| crystal | symmetry | system | method | remark | result | expt. |
|---|---|---|---|---|---|---|
| GeS (germanium monosulfide) | No. 11 | Pb dopant on a Ge site, x_Pb = 4.17% | optB86b-vdW | - | theoretical largest gap near EF 0.502 eV; theoretical HOMO-LUMO gap 0.502 eV | undoped GeS (Pnma): band gap = 1.6 eV |
| Mg₂Cd₅ZnS₈ | No. 8 | neutral Mg self-interstitial, 32-atom supercell | HISS+SOC | - | theoretical largest gap near EF 1.720 eV; theoretical HOMO-LUMO gap 1.720 eV | - |
| ZnGa4GeN6 | Cm | - | DFT-HSE06 | - | theoretical largest gap near EF 2.683 eV; theoretical HOMO-LUMO gap 2.683 eV | - |
| ordered AlAs₀.₈₇₅Sb₀.₁₂₅ | No. 8 | neutral Al self-interstitial, 48-atom supercell | DFT-HSE06 | - | theoretical largest gap near EF 1.145 eV; theoretical HOMO-LUMO gap 0.000 eV | - |
| RbMnCl2Br | I4/mcm | neutral Br vacancy, 30-atom cell | r²SCANh | - | theoretical largest gap near EF 3.905 eV; theoretical HOMO-LUMO gap 0.000 eV | - |
| CaZnO₂ | No. 62 | Lu dopant on a Ca site, on 1 of 8 sublattice sites | EV93 | - | theoretical largest gap near EF 2.220 eV; theoretical HOMO-LUMO gap 0.000 eV | - |
| ZnO | F-43m | Pb substituting for Zn, 1 in 16 | WC | - | theoretical largest gap near EF 1.268 eV; theoretical HOMO-LUMO gap 1.268 eV | undoped ZnO (zinc blende, F-43m): band gap = 3.27 eV |
| Rb4AuBr3 | Cmmm | neutral Rb vacancy (next to 1 Au and 5 Br), 32-atom cell | DFT-HSE06 | - | theoretical largest gap near EF 3.524 eV; theoretical HOMO-LUMO gap 0.082 eV; cell spin magnetic moment 1 μ_B; largest on-site spin moment 0.376 μ_B | - |
| Mg₂SiO₄ (magnesium orthosilicate) | No. 164 | Pt dopant on a Mg site (site 2 of 2), on 1 of 12 sublattice sites | MN15 | - | theoretical largest gap near EF 5.220 eV; theoretical HOMO-LUMO gap 5.220 eV; cell spin magnetic moment 2 μ_B; largest on-site spin moment 1.452 μ_B | undoped Mg2SiO4 (forsterite, Pnma): optical gap = 7.5 eV (single crystal, onset of absorption, possibly excitonic, band gap may be higher, optical transmission) |
| CsPdO₆I | No. 149 | - | DFT-HSE06 | - | theoretical largest gap near EF 3.292 eV; theoretical HOMO-LUMO gap 3.292 eV | - |
| BaPd₂S₄ | No. 11 | Te dopant on a S site (next to 1 S), on 1 of 32 sublattice sites | r²SCANh | - | theoretical largest gap near EF 1.657 eV; theoretical HOMO-LUMO gap 1.657 eV | - |
| SrBi2O4 | R-3m | - | HSE06+D3(BJ) | - | theoretical largest gap near EF 3.227 eV; theoretical HOMO-LUMO gap 3.227 eV | - |
| monoclinic potassium lutetium tungstate | - | neutral vacancy on the O sublattice (site 3 of 4), 48-atom supercell | DFT-HSE06 | - | theoretical largest gap near EF 3.868 eV; theoretical HOMO-LUMO gap 0.961 eV | - |
| Sr₂ScRuO₆ | No. 12 | neutral Sc antisite on the Sr site, 30-atom supercell | DFT-HSE06 | not the ground state; doubtful | theoretical largest gap near EF 1.085 eV | - |
| Sc₂InN₃ | No. 47 | - | DFT-HSE06 | - | theoretical largest gap near EF 1.759 eV; theoretical HOMO-LUMO gap 1.759 eV | - |
| Sb₂SeTe₂ | No. 62 | - | DFT-HSE06 | - | theoretical largest gap near EF 0.755 eV; theoretical HOMO-LUMO gap 0.755 eV | Sb2SeTe2 (alloy, R-3m): band gap = 0.42 eV (98 K, FTIR) |